Experiment gives unstrained In2Ge2O7 (C2/m) a band gap of 4.43 eV. Calculations on thortveitite-type indium germanate (C2/m, monoclinic) (-1.5% equibiaxial strain in (001)) with HSE06@PBE yield a calculated lowest direct band-gap energy E_dir of 3.874 eV.

Calculations on orthorhombic GeSiO4 (Imm2, orthorhombic) with HSEsol yield a calculated lowest direct band-gap energy E_dir of 6.177 eV.

Calculations on orthorhombic B3N2P (Imm2, orthorhombic) ([100] axis strained uniaxially by -1.6%) with r2SCAN yield a calculated lowest direct band-gap energy E_dir of 0.787 eV.

In experiments on unstrained ZrO2 (monoclinic, P21/c), the smallest direct gap is 5.3 eV (electron energy loss spectroscopy). Calculations on baddeleyite (zirconia) ([010] axis strained uniaxially by +1.5%) with PBE yield a calculated lowest direct band-gap energy E_dir of 3.671 eV.

With r2SCAN, we obtain for rhombohedral AlIn3O6 (R3, rhombohedral) (+1% equibiaxial strain in (11-20)) a calculated lowest direct band-gap energy E_dir of 2.416 eV.

In experiments on LiI (Fm-3m), the band gap is 6.0 eV. Calculations on LiI (Fm-3m) with GW (G₀W₀@LDA) yield a calculated lowest direct band-gap energy E_dir of 6.166 eV.

With HSE06@PBE, we obtain for monoclinic MgH4ZnO4 (P2/m, monoclinic) (-1.2% equibiaxial strain in (100)) a calculated lowest direct band-gap energy E_dir of 5.283 eV.

Calculations on orthorhombic Zn5Mg3O8 (Amm2, orthorhombic) with HSE06@PBE yield a calculated lowest direct band-gap energy E_dir of 3.344 eV.

As measured, unstrained MoTe2 (P63/mmc) has a smallest direct gap of 1.03 eV (room-temperature photoluminescence). With rev-vdW-DF2, we obtain for α-molybdenum ditelluride (-1.5% equibiaxial strain in (0001)) a calculated lowest direct band-gap energy E_dir of 1.123 eV.

With rev-vdW-DF2, we obtain for rhombohedral NbTaK2O6 (R3m, rhombohedral) (-1.5% equibiaxial strain in (0001)) a calculated lowest direct band-gap energy E_dir of 1.860 eV.

Calculations on a free-standing 2D crystal of WSeTe (-1.2% in-plane biaxial strain) with r2SCAN+rVV10 yield a calculated lowest direct band-gap energy E_dir of 1.438 eV.

Calculations on monoclinic Mo4SSe6Te (Pm, monoclinic) ([010] axis strained uniaxially by +4.5%) with HSE06@PBE yield a calculated lowest direct band-gap energy E_dir of 1.513 eV.

Calculations on Mg5Se4Te (I-4m2) with HSE06 yield a calculated lowest direct band-gap energy E_dir of 2.961 eV.

With PBEsol, we obtain for tetragonal Hf2SnPbO6 (P4/mmm, tetragonal) (pressure: 6 GPa) a calculated lowest direct band-gap energy E_dir of 1.974 eV.

As measured, unstrained Ba2YNbO6 (Fm-3m) has a band gap of 3.8 eV (powder, diffuse reflectance). Calculations on cubic double perovskite BYNO (-2% equibiaxial strain in (111)) with LDA yield a calculated lowest direct band-gap energy E_dir of 2.957 eV.

In the lab, unstrained ZnTe (F-43m) shows a band gap of 2.3 eV (bulk). With GW (G₀W₀@PBE), we obtain for zinc telluride (-0.8% equibiaxial strain in (001)) a calculated lowest direct band-gap energy E_dir of 2.287 eV.

Calculations on trigonal W4S5Se3 (P3m1, trigonal) (-1.5% equibiaxial strain in (0001)) with PBE+D3(BJ) yield a calculated lowest direct band-gap energy E_dir of 1.168 eV.

Calculations on GeSn2N4 (Pm) with HSE06@PBE yield a calculated lowest direct band-gap energy E_dir of 1.666 eV.

Calculations on Al3InP4 (P-43m) (+1% biaxial strain in the (001) plane) with PBE yield a calculated lowest direct band-gap energy E_dir of 1.696 eV.

Experiment gives CdF2 (Fm-3m) a smallest direct gap of 8.7 eV. With GW (G₀W₀@PBE), we obtain for fluorite cadmium fluoride (Fm-3m, cubic) a calculated lowest direct band-gap energy E_dir of 6.347 eV.

Calculations on GeSi3O8 (Pmmm) (+2.25% shear strain between [001] and [100]) with HSE06@PBE yield a calculated lowest direct band-gap energy E_dir of 5.968 eV.

Experimentally, K3Sb (cubic, Fm-3m) has a band gap of 1.4 eV (p-type photocathode). Calculations on cubic K3Sb (Fm-3m) (on the lattice of K3Bi) with HSE06 yield a calculated lowest direct band-gap energy E_dir of 1.273 eV.

Experiment gives GaAl2N3 (alloy, P63mc) a band gap of 4.87 eV (film, optical transmittance and reflectance). With PBE0@PBE, we obtain for GaAl2N3 (Cmc21) (+4.5% shear strain between [010] and [100]) a calculated lowest direct band-gap energy E_dir of 5.364 eV.

With PBEsol, we obtain for Cs2Al2Br3Cl3 (Fmm2) a calculated lowest direct band-gap energy E_dir of 1.875 eV.